Within vdW-DF-C09, PbGe2Br6 (#166) is found to have a calculated maximum gap around the Fermi energy of 2.072 eV and a calculated highest occupied to lowest unoccupied eigenvalue gap of 2.072 eV.

Al5Ni2Co2Rh (#123) was studied in r2SCAN, where its average volume per atom equals 11.9 A^3/atom.

Within PBEsol, hafnium incorporated on the yttrium sublattice (Hf_Y) (site 3 of 3) in ScY5N6 (#12) (1 out of 15) (remark: doubtful) is found to have a substitution energy of -1.09 eV.

Within r2SCAN, oxygen incorporated on the fluorine sublattice (O_F) (6-fold site) in PdRb2F5 (#123) (1 out of 20) is found to have a mean density of states in a window of roughly ±0.4 eV centred on E_F of 0.106 states/eV per atom.

TiMgF6 (#225) was studied in r2SCAN, where its lattice constant a equals 7.687 Å.

Within Stillinger-Weber (force field), Zn3CdS3Se (#8) is found to have a G_VRH of 35.91 GPa, a Young's modulus (Voigt–Reuss–Hill average) of 93.82 GPa, an isotropic Poisson ratio (VRH) of 0.306, a polycrystalline P-wave velocity of 5.290 km s⁻¹, an aggregate shear-wave velocity V_S of 2.794 km s⁻¹ and a Θ_D (elastic) of 332.8 K.

Within optPBE-vdW, Pd2Ta (#139) is found to have an average volume per atom of 16.3 A^3/atom. Experimentally, Pd2Ta (Immm) has a volume of 15.36 Å³/atom (diffraction).

Within LAK, Pb substituting for In in AgInSe2 (R-3m) (1 in 7) is found to have a mean density of states in a window of roughly ±0.4 eV centred on E_F of 0.374 states/eV per atom.

Within PBEsol, a neutral vacant antimony site (Va_Sb) (site 1 of 2) in ordered Ca4Sb2.5P0.5 (#82) (28-atom cell, chemical potentials of the pure elements) is found to have an E_form of 0.61 eV.

Within r2SCAN, molybdenum incorporated on the tantalum sublattice (Mo_Ta) (site 2 of 2) in Ta2ScLuO8 (#3) (1 out of 4) is found to have a lattice constant a of 4.925 Å, a length of lattice vector b of 5.679 Å, a c of 5.181 Å, an average bond length at the dopant site (6 nearest neighbors) of 1.991 Å and a ΔV_atom/V_atom of -0.538 %.

Within PBEsol, Zn substituting for In (site 1 of 5) in In7GaAs7Sb (Cm) (1 in 14) is found to have a substitution energy of 0.43 eV.

Within r2SCAN, the (110) surface plane of c-BP (t_film = 14.4 Å) is found to have an IP of 5.70 eV.

Within HSE06, FePd8 (I4/mmm) is found to have a net spin moment of 0.73 μB/atom.

Within HSE06, the (101) surface of VWSn (I4/mmm) (6.2 Å film) is found to have a mean density of states in a window of roughly ±0.2 eV centred on E_F of 0.614 states/eV per atom.

Zn2AuAg3Pd4 (#38) was studied in PBEsol, where its bulk elastic modulus equals 155 GPa.

Within HSE12s, the (100) surface plane of CaKRbH4 (#107) (t_film = 11.0 Å) is found to have a calculated direct band gap of 3.994 eV.

A neutral vacant palladium site (Va_Pd) in Pd2ZrSr (#123) (simulation box of 32 atoms) was studied in OFR2, where its mean density of states in a window of roughly ±0.4 eV centred on E_F equals 0.642 states/eV per atom.

A neutral vacant magnesium site (Va_Mg) (site 1 of 3) in FeVMg6O8 (#123) (32-atom cell, chemical potentials of the pure elements) was studied in optB86b-vdW (remark: doubtful: it includes the strain energy of another functional's geometry), where its E_form equals 2.32 eV.

Within r2SCAN, WB4 (#194) is found to have a lattice constant a of 2.950 Å and a c of 10.95 Å.

W substituting for Mo (site 3 of 3) in Mo7CrN8 (P3m1) (1 in 14) was studied in r2SCAN, where its mean density of states in a window of roughly ±0.4 eV centred on E_F equals 0.391 states/eV per atom.

The (100) surface of Y2Zn2Al (P4/mbm) (13.8 Å film) was studied in rMS-RPBEl, where its calculated electronic band gap equals 0.00 eV.

Ti5VGa6 (Immm) was studied in PBEsol, where its average volume per atom equals 14.8 A^3/atom.

Within MS1, BaSrCa2Au4In4 (C2/m) is found to have a mean density of states in a window of roughly ±0.4 eV centred on E_F of 0.551 states/eV per atom.

Within HSE06, Ag7Au3 (#2) is found to have a mean density of states in a window of roughly ±0.4 eV centred on E_F of 0.209 states/eV per atom.

Ti2Zr3Mg (#123) was studied in PBEsol, where its bulk elastic modulus equals 83 GPa.

The (010) surface plane of WSi2C3 (#44) (t_film = 19.1 Å) was studied in vdW-DF-cx, where its mean density of states in a window of roughly ±0.2 eV centred on E_F equals 0.328 states/eV per atom.

WP (#187) was studied in r2SCAN-L, where its calculated electronic band gap equals 0.00 eV. When WP (B31, Pnma) is measured, the band gap is 0 eV (a metal, no gap).

Within PBEsol, the (0001) surface plane of Co4Fe (#164) (t_film = 20.2 Å) is found to have an electron work function of 5.12 eV.

Within HSE06, a neutral vacant titanium site (Va_Ti) (next to 4 Al, 6 Cu and 4 Ti) in Al2Cu3CoTi2 (#6) (32-atom cell, chemical potentials of the pure elements) (remark: doubtful: it includes the strain energy of another functional's geometry) is found to have an E_form of 1.56 eV.

La3Cu2 (I4/mmm) was studied in PBEsol, where its calculated electronic band gap equals 0.00 eV.

ZnNiGeO4 (#63) was studied in PBEsol (remark: not the ground state), where its formation energy per atom equals -1.29 eV per atom.

Within r2SCAN, a (100) thin film of SnPd2Pt2 (~9 Å thick ({100} of the parent tetragonal lattice), outermost Pd replaced by Cu) is found to have a mean density of states in a window of roughly ±0.2 eV centred on E_F of 0.449 states/eV per atom.